DFT results

r²SCAN gives ZrHfMg4O8 (No. 12) (constrained to the Mg4HfTiO8 lattice) a mean electron effective mass of 1.06 m_e.
PBE+D3 predicts that Zn2SSe (No. 156) (0.5 GPa) has a volume of 21 Å³/atom.
GGA-PBEsol predicts that PtCoOSe (R3m) (+1.6% biaxial strain in the (0001) plane, other dimensions held) has a mean distance to the nearest neighbour of 2.060 Å, a shortest distance from Pt to its first shell of neighbours of 1.985 Å and a longest distance from Pt to its first shell of neighbours of 1.985 Å.
GGA-PBEsol gives Ga3Al5N8 (P3m1) (P3m1 order with 12% unlike pairs) a formation energy of -1.2 eV/atom.
PET-OMat-S (machine-learned potential) predicts that GeSi4C5 (No. 160) has an elastic constant C44 of 148.7 GPa, a Poisson's ratio (Hill average) of 0.163, a Vickers hardness (empirical estimate) of 26.22 GPa, a longitudinal speed of sound in a polycrystal of 10.70 km/s, a transverse speed of sound in a polycrystal of 6.794 km/s and an elastic Debye temperature of 1006 K.
r²SCAN predicts that LuLaMgO4 (No. 107) (6 GPa) has a volume of 12 Å³/atom.
SevenNet-0 (machine-learned potential) gives Li2AgF6 (Cmmm) a lowest optical phonon at the zone centre (negative if imaginary) of -34.37 cm⁻¹.
HSE06@PBE predicts that HgCd2F6 (No. 164) has a calculated smallest direct gap of 3.915 eV.
PBE+D3(BJ) gives Ge5Si2C3 (No. 160) (+1.2% [0001]/[11-20] shear strain) a calculated band gap of 0.0 eV.
PET-OMat-S (machine-learned potential) gives MoW3Ge2Si6 (No. 12) (biaxially strained by -3% in the (100) plane) an energy relative to the unstrained cell of 37.68 meV/atom and a mean in-plane stress, positive in tension of -15.31 GPa.
GGA-PBE predicts that Al2Zn2Li (No. 129) (remark: doubtful) has a density of states within about 0.2 eV of the Fermi level of 0.314 states/eV per atom.
r2SCAN+rVV10 predicts that nickel oxide (No. 64) (constrained to the SnO lattice) has a largest spin moment on one atom of 1.553 μB. In experiments on unstrained NiO (rhombohedrally distorted rocksalt, antiferromagnetic, Fm-3m), the ordered moment is 1.9 μB (for Ni, 7.7 K, neutron powder diffraction).